Simulation summary

Calculations on a neutral Sr-site vacancy (V_{Sr}) (16-fold site) in hexagonal Sr5Al6 (space group P-6m2) (supercell of 33 atoms) with HISS yield a N(E) within ~0.4 eV of E_F of 0.529 states/eV per atom.
With GGA-PBEsol, we obtain for a (10-10) slab of trigonal Ta2W (space group P-3m1) (t_film = 7.9 Å) a theoretical band-gap energy of 0.00 eV.
Calculations on a vanadium dopant on a Bi site in rhombohedral BiAlO3 (space group R3c) (1/8 substitution) with HSE yield a theoretical E_LUMO − E_HOMO of 3.073 eV, a M_tot per cell of 2 μB and a maximum site-projected spin moment of 1.896 μB.
With r²SCAN, we obtain for Au8Ge (space group I4/mmm) a cell parameter a of 8.788 Å, a c lattice constant of 4.106 Å, a volumetric mass density of 17.26 g/cm3, an average distance from each atom to its closest neighbor of 2.912 Å and a minimum distance between any two atoms of 2.909 Å.
Calculations on Hg substituting for Zn in VMnRuZn (space group F-43m) (1 in 8) with r²SCAN (remark: doubtful) yield a N(E) within ~0.4 eV of E_F of 0.624 states/eV per atom, a DOS spin polarization near E_F of -34.72 %, a M_tot per cell of 16.9 μB and a maximum site-projected spin moment of 3.417 μB.
With PET-OMat-S (machine-learned potential), we obtain for a (110) slab of tetragonal Rh3Pd (space group P4/mmm) (t_film = 5.7 Å) a surface energy σ of 2.16 J m-2.
Calculations on a (101) slab of tetragonal IrNiSn4 (space group P4/mmm) (t_film = 7.2 Å) with HSE (remark: doubtful) yield a N(E) within ~0.2 eV of E_F of 0.307 states/eV per atom.
Calculations on a neutral Pd vacancy (site 6 of 6) in Pd15CuIn4 (space group P4/mmm) (40-atom cell) with r²SCAN yield an average displacement of first-nearest-neighbor atoms away from the defect site of -0.034 Å and a largest displacement of a host atom of 0.057 Å.
Measurements on SrZnO2 (Pnma) find a band gap of 3.95 eV (nanostructure, optical absorption edge). With GGA-PBEsol, we obtain for a (100) slab of orthorhombic SrZnO2 (space group Pnma) (t_film = 11.6 Å) (remark: doubtful: the cells may differ in a second way, such as a distortion that only some of them made, so their differences needn't come from the stated change) a theoretical minimum direct band gap of 1.081 eV.
With r²SCAN, we obtain for a (100) slab of tetragonal Mg7InSn2 (space group I4/mmm) (t_film = 9.6 Å) a surface energy σ of 0.63 J m-2.
With HSE06+D3(BJ), we obtain for a neutral Ga-site vacancy (V_{Ga}) (site 4 of 4) in trigonal Ga4Al4Se7S (space group P3m1) (48-atom cell, chemical potentials of the pure elements) (remark: doubtful: it includes the strain energy of another functional's geometry) an E_f of 2.40 eV.
Calculations on a Ge dopant on an In site (Ge_{In}) in tetragonal Rb2KInF6 (1/4 substitution) with HSE (remark: doubtful: it includes the strain energy of another functional's geometry) yield an energy of substitution of 2.38 eV.